First-principles data

Crystal & Space group & Case & Theory & Remark & Result & measured \\
\hline
NiSi2 & Fm-3m & - & DFT-PBE & - & electronic density of states near the Fermi level (within about 0.2 eV) 0.292 states/eV per atom; Fermi velocity averaged over the Fermi surface 6.635 10⁵ m/s & - \\
AlPO$_4$ & I$\bar{4}$ & lead substitutional on aluminum, 1-in-8 doping, with -1% equibiaxial strain parallel to (001) & DFT-PBEsol & - & a-axis length 4.986 Å; lattice constant c 7.542 Å; mean dopant–neighbour distance over the 4 closest atoms 2.213 Å; lattice volume change on a per-atom basis 1.354 % & - \\
Cr3Si & Fm-3m & (110) surface, 8.0 Å film & DFT-PBEsol & doubtful & electronic density of states near the Fermi level (within about 0.2 eV) 1.051 states/eV per atom; spin polarization ratio near the Fermi energy -6.79 %; maximum local spin moment 1.564 Bohr magnetons & - \\
ScInN$_2$ & R$\bar{3}$m & neutral nitrogen monovacancy (next to 3 In and 3 Sc), relative to the pure elements, supercell of 32 atoms & DFT-PBE & - & ΔE$_f$ 2.1 eV & - \\
B1 ZnO & - & (110) facet, 9.1-Å-thick slab & DFT-PBEsol & - & vacuum work function 5.2 eV & ZnO (P63mc): work function = 4.6 eV \\
MnNiAs$_2$O$_6$ & R3m & - & WC & doubtful: it includes the strain energy of another functional's geometry & enthalpy of formation -1.1 eV per atom & - \\
GaAl$_2$N$_3$ & Immm & neutral hydrogen in an interstitial position, relative to the pure elements, supercell of 30 atoms & revPBE & doubtful: it includes the strain energy of another functional's geometry & ΔE$_f$ 3.7 eV & - \\
FeCo$_2$ & P$\bar{3}$m1 & (0001) facet, 18.5-Å-thick slab & optB88-vdW & - & electronic density of states near the Fermi level (within about 0.2 eV) 1.245 states/eV per atom; spin polarization ratio near the Fermi energy -69.59 %; maximum local spin moment 2.482 Bohr magnetons & - \\
In$_2$Al$_2$P$_3$Bi & Pm & - & HSE06@PBE & - & calculated largest eigenvalue gap in the neighborhood of the Fermi level 0.774 eV; calculated energy gap between occupied and unoccupied states 0.774 eV & - \\
InAlP$_2$ & R3m & (11$\bar{2}$0) facet, 4.0-Å-thick slab & DFT (LDA) & - & γ$_{surf}$ 0.7 J m⁻² & - \\
Ga$_3$SeS$_2$ & C2/m & free-standing 2D crystal, 2 ML & r²SCAN+rVV10 & - & calculated E$_g$ (direct) 2.325 eV & - \\
MnCoBi3Sb & Pm & - & DFT-PBE & - & average volume per atom 24 Å^3/atom & - \\
In$_2$SeS & R3m & free-standing 2D crystal, 1 monolayer & DFT (LDA) & doubtful & CBM depth below vacuum 4.9 eV & - \\
Sr2PtAgAs2 & P-6m2 & neutral Pt vacancy, 24-atom cell, from the pure elements & LAK & doubtful: it includes the strain energy of another functional's geometry & ΔE$_f$ 1.1 eV & - \\
IrSn$_4$ & Ccce & - & RPBE & - & calculated bandgap 0.0 eV & IrSn4 (I41/acd): band gap = 0 eV (a metal, no gap) \\
bcc Fe & Im-3m & (001) surface, 4.2 Å film & DFT-PBEsol & - & net spin moment 2.7 μB per atom & - \\
HfWZr$_4$Ti$_2$N$_8$ & I4/mmm & - & DFT-r2SCAN & doubtful: it includes the strain energy of another functional's geometry & E$_{mix}$ (ref. HfZr$_2$TiN$_4$ and WZr$_2$TiN$_4$, both P4/mmm) -22.48 meV per atom & - \\
K$_4$Na$_4$Si$_3$GeAs$_8$ & C2 & - & TPSS & doubtful: it includes the strain energy of another functional's geometry & enthalpy of formation -0.4 eV per atom & - \\
ZnCd$_3$O$_4$ & P$\bar{4}$3m & - & SevenNet-l3i5 (machine-learned potential) & - & Debye temperature Θ$_D$ from the average sound velocity 257.4 K & - \\
PtS & P4$_2$/mmc & (101) facet, 9.2-Å-thick slab & PBE0@PBE & - & calculated bandgap 2.0 eV & bulk PtS (P42/mmc): optical gap = 0.8 eV (300 K, direct) \\
Ba$_2$LaCu$_2$TaO$_8$ & P4/mmm & gallium substitutional on copper, on 1 of 4 sublattice sites & DFT-PBEsol & - & energy of substitution -2.6 eV & - \\
In & - & thin film exposing the (0001) face, around 14 angstroms thick, outermost indium swapped out for copper & DFT-PBE & - & mean nearest-neighbor separation 2.821 Å; vertical height h between the lowest and highest atoms 9.110 Å; nearest-neighbour separation between a substitutional atom and the host film 2.693 Å & - \\
ZrSiS & P4/nmm & Ti substituting for Zr, under -2.4% of biaxial strain in the (001) plane, 1 in 8 & PET-OMAD-S (machine-learned potential) & - & energy of substitution 0.7 eV & - \\
α-Ti & P6$_3$/mmc & - & DFT-PBEsol & - & electronic density of states near the Fermi level (within about 0.4 eV) 1.209 states/eV per atom & - \\
LaBC & I4mm & - & r²SCAN+SOC & - & electronic density of states near the Fermi level (within about 0.4 eV) 0.383 states/eV per atom & - \\
L12 FeNi$_3$ & Pm$\bar{3}$m & (111) facet, 8.1-Å-thick slab & DFT-r2SCAN & - & vacuum work function 5.1 eV & - \\
Na$_6$MgO$_4$ & P6$_3$mc & chlorine substitutional on oxygen (6-fold site), on 1 of 16 sublattice sites & DFT-PBE & - & a-axis length 7.856 Å; lattice constant c 5.992 Å; avg. dopant–NN distance 2.600 Å; lattice volume change on a per-atom basis 5.757 % & - \\
HfTiN$_2$ & C2/m & - & DFT (LDA) & - & enthalpy of formation -2.2 eV per atom & - \\
InGa$_2$Al$_3$As$_4$P$_2$ & P1 & - & PW91 & doubtful: it includes the strain energy of another functional's geometry & enthalpy of formation -0.4 eV per atom & - \\
hexagonal diamond Si & P63/mmc & - & DFT-r2SCAN & - & elastic stiffness constant C$_{44}$ 54.17 GPa; Poisson's ratio from the Hill-averaged bulk and shear moduli 0.215; longitudinal wave speed c$_L$ in a polycrystal 9.021 km s⁻¹; shear sound speed (polycrystalline) 5.434 km s⁻¹; Debye temperature Θ$_D$ from the average sound velocity 657.9 K & Si (Fd-3m): longitudinal speed of sound = 8.43 km/s (approximate, anisotropic), transverse speed of sound = 5.84 km/s (approximate, anisotropic); Si (phase not stated): Poisson's ratio = 0.22 (isotropic average), Debye temperature = 645 K (listed as high-temperature value) \\
VWS2Se2 & P3m1 & S_V^{×}, 24 atoms per supercell, pure elements as reference & PBE+D3(BJ) & - & ΔE$_f$ 4.3 eV & - \\
SrAl$_4$ & I4/mmm & sodium substitutional on strontium, on 1 of 5 sublattice sites & DFT-PBEsol & - & electronic density of states near the Fermi level (within about 0.4 eV) 0.287 states/eV per atom & - \\